With DFT-r2SCAN, we obtain for RbNaS [P4/nmm] (-1% uniaxial strain along [001]) an atomic volume of 27.7 Å3/atom. When unstrained RbNaS (P4/nmm) is measured, the volume is 27.78 Å³/atom (diffraction). Calculations on ordered In0.5Ga0.5P0.25Sb0.75 [P3m1] with PET-OMAD-S (machine-learned potential) yield an atomic volume of 29.3 Å3/atom. Calculations on LaAl2B2 [P-3m1] with vdW-DF-cx yield an atomic volume of 16.3 Å3/atom. With DFT-PBEsol, we obtain for Sc8Te7S5 [C2] an atomic volume of 25.1 Å3/atom. With DFT-HSE06, we obtain for LiVCoAl [F-43m] an atomic volume of 11.5 Å3/atom. Calculations on NaIO3 [R3m] with DFT (LDA) yield an atomic volume of 15.6 Å3/atom. As measured, NaIO3 (Pna21) has a volume of 14.94 Å³/atom (diffraction). With SOGGA11, we obtain for B4 MgSe ((10-10) plane strained biaxially by +2.4%) an atomic volume of 28.1 Å3/atom. With DFT-r2SCAN, we obtain for chalcopyrite LiInTe2 [I-42d] (+1.6% biaxial strain in the (110) plane) an atomic volume of 34.0 Å3/atom. With r2SCAN+D3(BJ), we obtain for α-O [C2/m] (4.5 GPa) an atomic volume of 12.3 Å3/atom. Calculations on Ga4BiSb3 [I4mm] with HSE06+D3(BJ) yield an atomic volume of 23.6 Å3/atom. Calculations on YTaO4 [I41/amd] with DFT-r2SCAN yield an atomic volume of 14.7 Å3/atom. Experimentally, YTaO4 (P2/c) has a volume of 12.21 Å³/atom (diffraction). With DFT (LDA), we obtain for ordered chalcopyrite ZnSnP2 (3 GPa) an atomic volume of 21.0 Å3/atom. With PET-MAD-S 1.6 (machine-learned potential), we obtain for ordered Cs0.5Rb0.5AgBr0.5Cl1.5 [Cm] an atomic volume of 32.2 Å3/atom. Calculations on LaIrAs [I41md] ((100) plane strained biaxially by -1%) with DFT-HSE06 yield an atomic volume of 21.8 Å3/atom. With DFT-r2SCAN, we obtain for MoP2 [C2/m] (3 GPa) an atomic volume of 14.4 Å3/atom. With vdW-DF2, we obtain for BaAgCu [P-6m2] an atomic volume of 30.3 Å3/atom.